formula	space group	system	method	remark	result	experimental value
Hg3SeTe2	C222	-	WC	-	energy relative to the I-4m2 ordering -0.004 meV/atom	-
WMoO6	Pm	-3% biaxial strain in the (001) plane	rVV10	-	direction-averaged in-plane stress σ_ip (positive for tension) -9.351 GPa	-
monoclinic LiNbO3 (lithium niobate)	P2_1/c, monoclinic	[100] axis strained uniaxially by -1.5%	DFT (PBEsol)	-	volume per atom 11.9 Å³ per atom	unstrained LiNbO3 (R3c): volume 10.63 Å³/atom (293 K, diffraction)
trigonal AlGa2Sb3	P3m1, trigonal	-	DFT (LDA)	-	ρ 5.272 g cm⁻³; average nearest-neighbor distance 2.624 angstrom; unit-cell parameter a 4.275 angstrom; lattice parameter c 21.16 angstrom; average nearest-neighbor distance at the 4-coordinate Sb site 2.627 angstrom	-
zinc-blende SnGe	-	under 6 GPa	DFT (LDA)	-	total density of states (TDOS) at E_F 0.006 states/eV per atom	-
monoclinic CdSnO3 (cadmium metastannate)	C2/m, monoclinic	-	optB86b-vdW	doubtful: it includes the strain energy of another functional's geometry	ΔE_f -1.52 eV atom⁻¹	-
AcH2	Fm-3m	-0.75% uniaxial strain along [111]	SevenNet-l3i5 (machine-learned potential)	without LO-TO splitting	maximum zone-center phonon frequency (no LO-TO splitting) 914 cm-1	-
tetragonal TeCl2 (tellurium dichloride)	P4_2/mnm, tetragonal	-	rev-vdW-DF2	-	calculated minimum direct band gap 0.736 eV	-
LaIrSi3	I4mm	-	RPBE	-	ΔE_f -0.81 eV atom⁻¹	-
monoclinic AgNaO4	P2/m, monoclinic	-	SevenNet-l3i5 (machine-learned potential)	-	ΔE_f -0.39 eV atom⁻¹	-
tetragonal TiZrN2	P4/mmm, tetragonal	(001)-plane biaxial strain: -1.6%	PET-OMAD-S (machine-learned potential)	-	wavenumber of the lowest-lying optical phonon at the Brillouin zone centre (negative if imaginary) 220.9 cm-1	-
orthorhombic Al2AsSb	C222, orthorhombic	-	DFT (PBEsol)	-	ΔE_f -0.25 eV atom⁻¹	-
Sr4V3O10	I4/mmm	+1% biaxial strain in the (001) plane, other dimensions held	DFT (PBE)	-	average nearest-neighbor distance 2.106 angstrom; shortest O–neighbor distance in the first coordination shell 1.925 angstrom; maximum first-shell bond length around oxygen 1.985 angstrom	-
β-GaInO3	-	(001)-plane biaxial strain: -0.8%	DFT (PBEsol)	-	maximum first-shell bond length around indium 2.232 angstrom; out-of-plane strain normal to (001) 0.586 %	-
tetragonal In2Ag9Au	P4/mmm, tetragonal	-	MACE-MPA-0 (machine-learned potential)	-	arithmetic mean of the Voigt and Reuss shear moduli 21.17 GPa; VRH Young's modulus 58.19 GPa; C11 92.77 GPa; C12 68.25 GPa; C13 69.95 GPa; C33 91.13 GPa	-
orthorhombic Li8SiGeO8	Amm2, orthorhombic	[010] axis strained uniaxially by +1.6%	DFT (PBEsol)	-	calculated minimum direct band gap 4.455 eV	-
monoclinic MoTi2HfSi8	Pm, monoclinic	-	rVV10	-	DOS within ~0.4 eV of E_F 0.436 states/eV per atom	-
TaW2	Fmmm	+1.2% biaxial strain in the (001) plane	MACE-MPA-0 (machine-learned potential)	-	volume per atom 17.0 Å³ per atom	-
monoclinic MoTi4W3Si8	Pm, monoclinic	(010)-plane biaxial strain: +0.8%	DFT (r2SCAN)	-	maximum first-shell bond length around tungsten 2.646 angstrom; out-of-plane strain normal to (010) -0.915 %	-
monoclinic Mg7HgTe8	Pm, monoclinic	-	DFT (r2SCAN)	-	volume per atom 33.9 Å³ per atom	-
tetragonal GaAu2	I4/mmm, tetragonal	-	DFT (PBEsol)	without LO-TO splitting	maximum zone-center phonon frequency (no LO-TO splitting) 130 cm-1	-
RbLuAsI	R3m	at 2 GPa	SCAN	-	calculated bandgap 2.33 eV	-
Heusler LuCu2In	Fm-3m	+0.75% shear strain between [110] and [001]	DFT (LDA)	-	calculated bandgap 0.00 eV	-
Ge9Si	R3m	-	GFN1-xTB (tight binding)	-	volume per atom 24.1 Å³ per atom	-
HfF2I2	Cmmm	-	PBE+D3(BJ)	-	volume per atom 30.9 Å³ per atom	-
tetragonal TiMoN2	P4/mmm, tetragonal	-	DFT (PBEsol)	-	average v_F 5.577 10⁵ m/s	-
orthorhombic InYSr2Se5	Cmc2_1, orthorhombic	constrained to the Ba2YInSe5 lattice	DFT (r2SCAN)	-	calculated bandgap 1.67 eV	-
monoclinic NiPdPt2Fe2	Cm, monoclinic	[100] axis strained uniaxially by +3.6%	EAM (force field)	-	volume per atom 12.9 Å³ per atom	-
tetragonal AlNbO4 (aluminum niobate)	P-4m2, tetragonal	constrained to the ScNbO4 lattice	DFT (LDA)	-	calculated minimum direct band gap 1.733 eV	-
orthorhombic VCrTe4	Imma, orthorhombic	under 2 GPa	DFT (r2SCAN)	-	net magnetic moment μ 0.69 μ_B/atom	-
rhombohedral InBiN2	R-3m, rhombohedral	-	DFT (PBE)	-	arithmetic mean of the Voigt and Reuss shear moduli 66.02 GPa; VRH Young's modulus 170.7 GPa; C11 229.6 GPa; C12 96.53 GPa; C13 84.80 GPa; C33 245.3 GPa	-
rhombohedral IrCo3Si4	R3, rhombohedral	-	GFN1-xTB (tight binding)	-	volume per atom 12.4 Å³ per atom	-